First-principles data

compound; space group; system; functional; remark; result; measured
Ni2P2O7; C2/m; -; PBEsol+DMFT at 600 K, paramagnetic; -; "maximum DMFT instantaneous local moment √⟨m_z²⟩ 1.93 Bohr magnetons; largest long-time local moment (z component, paramagnetic DMFT) 1.90 Bohr magnetons; paramagnetic DFT+DMFT gap 6.0 eV"; -
C3H6ON2; I41/a; -; r²SCAN+rVV10; -; mean atomic volume 7.7 Å^3/atom; volume 7.97 Å³/atom (100 K, diffraction)
CuFe₂GaTe₄; I-42m; (2 1 3) surface plane; r²SCAN+rVV10; -; surface energy σ 0.55 J m-2; -
Sr₃Al₂As₄; C2/c; -; HSE06; -; computed E_gap 1.78 eV; -
CsCl-type CaHg; Pm-3m; (2 1 1) surface plane; r2SCAN; -; work function Φ 3.03 eV; -
Sr2Ag2O5; Pna21; -; r²SCAN+U+rVV10; -; mean atomic volume 15.5 Å^3/atom; -
LaNiGe₃; Cmmm; (5 1 1) surface plane, spin-unpolarized; r2SCAN; -; work function Φ 3.95 eV; -
In₃CrF₆; Pnnm; -; r²SCAN+U; the magnetic order is undecided; net magnetic moment μ 0.30 Bohr magnetons per atom; -
Zr₂NiP; P2₁/m; (0 1 2) surface plane, spin-unpolarized; r2SCAN; -; surface energy σ 1.69 J m-2; -
LaYO2(O2); Cm; -; HSE06; -; formation energy from the elements -3.00 eV/atom; -
Na₂Mg(SO₄)₂; P-3; -; r2SCAN; -; mean atomic volume 13.1 Å^3/atom; -
BaZn(CO₃)₂; R3; -; r²SCAN+rVV10; -; compression modulus 87 GPa; -